DFT results

With PBEsol, we obtain for monoclinic KNaYScSe4 (P2/m, No. 10) (remark: without LO-TO splitting) a top zone-centre optical mode of 248 cm⁻¹.
Calculations on BaLaAl2Ge2 (P-3m1) with PET-OMat-S (machine-learned potential) (remark: without LO-TO splitting) yield a top zone-centre optical mode of 339 cm⁻¹.
Experiment gives GaSe (epsilon (2H) layered polytype, P-6m2) a highest zone-centre phonon of 307.1 cm⁻¹ (294 K, Raman scattering). Calculations on delta-GaSe (P6_3mc, No. 186) with r2SCAN+D3(BJ) (remark: without LO-TO splitting) yield a top zone-centre optical mode of 311 cm⁻¹.
Calculations on orthorhombic HfIrCu (Cmcm, No. 63) with PBEsol (remark: without LO-TO splitting) yield a top zone-centre optical mode of 241 cm⁻¹.
Calculations on rhombohedral MgCd2ZnSe4 (R3m, No. 160) with MACE-MPA-0 (machine-learned potential) (remark: without LO-TO splitting) yield a top zone-centre optical mode of 292 cm⁻¹.
With PBEsol, we obtain for tetragonal TiTa2Nb3 (P4/mmm, No. 123) (-3% axial strain in the [110] direction) (remark: without LO-TO splitting) a top zone-centre optical mode of 215 cm⁻¹.
With PBEsol, we obtain for tetragonal YPd3P (I4mm, No. 107) (remark: without LO-TO splitting) a top zone-centre optical mode of 416 cm⁻¹.
With SevenNet-0 (machine-learned potential), we obtain for cubic TiV2Au (F-43m, No. 216) (remark: without LO-TO splitting) a top zone-centre optical mode of 168 cm⁻¹.
Measurements on unstrained In2O3 (cubic bixbyite, Ia-3) find a highest zone-centre phonon of 628 cm⁻¹ (powder, 300 K, Raman scattering). With r²SCAN, we obtain for cubic In2O3 (+2.4% biaxial strain in (001), no Poisson relaxation) (remark: without LO-TO splitting) a top zone-centre optical mode of 578 cm⁻¹.
With PET-OMat-S (machine-learned potential), we obtain for cubic Zr2MoAu (Fm-3m, No. 225) ((001) plane strained biaxially by +2%) (remark: without LO-TO splitting) a top zone-centre optical mode of 198 cm⁻¹.
With PET-OMat-S (machine-learned potential), we obtain for MoNi2Zn (P4/mmm) (remark: without LO-TO splitting) a top zone-centre optical mode of 252 cm⁻¹.
With PBEsol, we obtain for tetragonal Ag2Zn (I4/mmm, No. 139) ((100) plane strained biaxially by -1.2%) (remark: without LO-TO splitting) a top zone-centre optical mode of 178 cm⁻¹.
Calculations on rhombohedral Ga2Al3P5 (R3m, No. 160) with r²SCAN (remark: without LO-TO splitting) yield a top zone-centre optical mode of 472 cm⁻¹.
Calculations on Mg2PbZnSe4 (I-42m) (on the lattice of Mg2HgZnSe4) with HSE06 (remark: without LO-TO splitting) yield a top zone-centre optical mode of 304 cm⁻¹.
With r²SCAN, we obtain for monoclinic ScAsSe3 (P2_1/m, No. 11) (remark: without LO-TO splitting) a top zone-centre optical mode of 282 cm⁻¹.
Calculations on monoclinic La4S2TeSeH4 (C2/m, No. 12) ((010) plane strained biaxially by +1.5%) with PBEsol (remark: without LO-TO splitting) yield a top zone-centre optical mode of 1051 cm⁻¹.
With PET-MAD-S 1.6 (machine-learned potential), we obtain for cubic Rb2AuBr (Fm-3m, No. 225) (remark: without LO-TO splitting) a top zone-centre optical mode of 74 cm⁻¹.
With PET-OMat-S (machine-learned potential), we obtain for rhombohedral ZnAl4Sb4S (R3m, No. 160) ([0001]–[1-100] shear strain: +2.25%) (remark: without LO-TO splitting) a top zone-centre optical mode of 421 cm⁻¹.
Calculations on orthorhombic LaMoN3 (Pmc2_1, No. 26) with PET-OMat-S+D3(BJ) (machine-learned potential) (remark: doubtful: it relaxed to a cell whose proportions differ from the given one's by over 8%; without LO-TO splitting) yield a top zone-centre optical mode of 899 cm⁻¹.
With PBEsol, we obtain for trigonal W3MoC2Si2 (P3m1, No. 156) (remark: without LO-TO splitting) a top zone-centre optical mode of 630 cm⁻¹.
Calculations on orthorhombic HfTiGe2O8 (Cmm2, No. 35) with r²SCAN (remark: without LO-TO splitting) yield a top zone-centre optical mode of 830 cm⁻¹.
When Cu3N (cubic anti-ReO3, Pm-3m) is measured, the highest zone-centre phonon is 629.1 cm⁻¹ (film, FTIR reflectivity and transmissivity). With AM05, we obtain for Cu3N (Pm-3m) (+3% uniaxial strain along [111], other dimensions held) (remark: without LO-TO splitting) a top zone-centre optical mode of 640 cm⁻¹.
Calculations on monoclinic RbK2TlBr4 (P2/m, No. 10) ((001) plane strained biaxially by +3.6%) with r²SCAN (remark: without LO-TO splitting) yield a top zone-centre optical mode of 123 cm⁻¹.
Calculations on monoclinic SOI2 (P2_1/m, No. 11) (at the lattice parameters of SOBr2) with SevenNet-l3i5+D3(BJ) (machine-learned potential) (remark: without LO-TO splitting) yield a top zone-centre optical mode of 1104 cm⁻¹.
Calculations on tetragonal La2NiAs2 (I4/mmm, No. 139) with MACE-MPA-0 (machine-learned potential) (remark: without LO-TO splitting) yield a top zone-centre optical mode of 293 cm⁻¹.
Calculations on monoclinic Ag2YBiTe4 (P2/m, No. 10) with PET-OMat-S (machine-learned potential) (remark: without LO-TO splitting) yield a top zone-centre optical mode of 146 cm⁻¹.
Calculations on rhombohedral Ba4CaTe5 (R-3m, No. 166) with PBEsol (remark: without LO-TO splitting) yield a top zone-centre optical mode of 185 cm⁻¹.
Calculations on cubic HgRhNiIn (F-43m, No. 216) (at the lattice parameters of MgRhNiIn) with PBEsol (remark: without LO-TO splitting) yield a top zone-centre optical mode of 206 cm⁻¹.
With PET-OMat-S+D3(BJ) (machine-learned potential), we obtain for tetragonal Al3BN2P2 (P-4m2, No. 115) ((001) plane strained biaxially by +1.6%) (remark: without LO-TO splitting) a top zone-centre optical mode of 705 cm⁻¹.
Calculations on monoclinic Na2Ga2Se3Te (C2, No. 5) (at the lattice parameters of Ag2Ga2Se3Te) with PBEsol (remark: without LO-TO splitting) yield a top zone-centre optical mode of 258 cm⁻¹.
With SevenNet-0 (machine-learned potential), we obtain for tetragonal MnZnSn (P4/nmm, No. 129) (remark: not the ground state; without LO-TO splitting) a top zone-centre optical mode of 198 cm⁻¹.
With PBEsol, we obtain for hexagonal TaTiGe (P-62m, No. 189) (remark: without LO-TO splitting) a top zone-centre optical mode of 352 cm⁻¹.